Computed values

monoclinic GeSi3O8 (space group C2/m), (100) plane strained biaxially by +0.5% | GGA-PBE | lattice constant a: 8.536 Å | lattice constant b: 5.527 Å | lattice constant c: 4.321 Å | density: 4.642 g/cm³ | mean distance to the nearest neighbour: 1.793 Å | shortest distance from O to its first shell of neighbours: 1.776 Å
rhombohedral CdPb3SSe3 (space group R3m), (0001) biaxial strain, ε∥ = +2%, ε⊥ = 0 | GGA-PBEsol | calculated band gap: 0.38 eV
orthorhombic silver aluminate, (010) plane strained biaxially by -2.4% | GGA-PBEsol | volume: 12.3 Å³/atom; vs measured: unstrained AgAlO2 (Pna21): volume 12.73 Å³/atom (diffraction)
orthorhombic FeNi2 intermetallic (space group Cmmm) | EAM (force field) | energy relative to the I4/mmm order: -10.59 meV/atom
MgSnSTe (space group P4/mmm), at 2 GPa | PET-OMat-S (machine-learned potential) | volume: 25.1 Å³/atom
L12 SnPt3 | PW91 | density of states within about 0.2 eV of the Fermi level: 0.296 states/eV per atom | mean Fermi velocity: 2.991 10⁵ m/s
TiGeO4 (space group F-43m), at 3 GPa | WC | volume: 22.0 Å³/atom
B2 TiRu (space group Pm-3m), at 3 GPa | GGA-PBEsol (remark: without LO-TO splitting) | top optical phonon: 238 cm-1
orthorhombic Pb2BiTaO6 (lead bismuth tantalum oxide) (space group Amm2) | LDA | volume: 15.9 Å³/atom
rhombohedral bismuth (space group R-3m) | r²SCAN | volume: 36.7 Å³/atom; vs measured: volume 35.07 Å³/atom (78 K, diffraction)
monoclinic Ca2GaVO6 (calcium gallium vanadium oxide) (space group P21/c) | GGA-PBE | density: 4.409 g/cm³ | mean distance to the nearest neighbour: 1.978 Å | lattice constant a: 7.711 Å | lattice constant b: 5.338 Å | lattice constant c: 5.431 Å | β of the conventional cell: 90.03 °
zinc-blende tin antimonide | SevenNet-0 (machine-learned potential) | energy relative to the P6/mmm structure: -62.67 meV/atom
tetragonal KNaGa2Te4 (potassium sodium gallium telluride) (space group I422), under uniaxial strain of +1% in the [110] direction | MACE-MPA-0 (machine-learned potential) | lowest optical phonon at the zone centre (negative if imaginary): 28.11 cm⁻¹
tetragonal hafnium germanate (HfGeO4) (space group P-4m2) | GGA-PBEsol | mean electron mass: 0.23 m_e
hexagonal ruthenium (Ru) (space group P63/mmc) | GGA-PBE (remark: doubtful) | density: 12.16 g/cm³; vs measured: Ru (hcp, P63/mmc): density 12.1 g/cm³ (298 K)
tetragonal Ag2AlGaSe4 (silver aluminum gallium selenide) (space group I-4) | LDA (remark: without LO-TO splitting) | top optical phonon: 348 cm-1
CuAu-I-type Ga2AsSb, under uniaxial strain of +4.5% in the [001] direction | GGA-PBE | lattice constant a: 4.178 Å | lattice constant c: 6.248 Å | density: 5.119 g/cm³ | mean distance to the nearest neighbour: 2.579 Å | shortest distance from Sb to its first shell of neighbours: 2.671 Å | longest distance from Sb to its first shell of neighbours: 2.671 Å
zirconium disulfide (ZrS2), isolated sheet, +3% in-plane biaxial strain | GGA-PBE | energy relative to the unstrained cell: 21.65 meV/atom | mean in-plane stress, positive in tension: 3.158 N/m
Zn2SnHfO6 (space group R3) | GGA-PBE | calculated smallest direct gap: 2.547 eV
rhombohedral MgCdTe2 (magnesium cadmium telluride) (space group R3m), (0001) plane strained biaxially by -2% | GGA-PBEsol | volume: 33.0 Å³/atom
TaMo3Te8 (tantalum molybdenum telluride), isolated sheet | r²SCAN | mean distance to the nearest neighbour: 2.737 Å | height between the outermost atoms: 3.686 Å | lattice constant a: 3.589 Å | lattice constant b: 12.45 Å | mean distance from the Te site to its 3 nearest neighbours: 2.747 Å
rhombohedral Ti5C2N3 (space group R-3m), (0001) biaxial strain, ε∥ = +2%, ε⊥ = 0 | GGA-PBE | density of states within about 0.2 eV of the Fermi level: 0.307 states/eV per atom
rhombohedral Al5P2As2Sb (space group R3m) | SevenNet-0 (machine-learned potential) (remark: without LO-TO splitting) | top optical phonon: 398 cm-1
tetragonal TiCo2Al intermetallic (space group P4/mmm), under uniaxial strain of -1.5% in the [001] direction | GGA-PBEsol | lattice constant a: 4.080 Å | lattice constant c: 2.855 Å | density: 6.734 g/cm³ | mean distance to the nearest neighbour: 2.490 Å | shortest distance from Ti to its first shell of neighbours: 2.490 Å | longest distance from Ti to its first shell of neighbours: 2.490 Å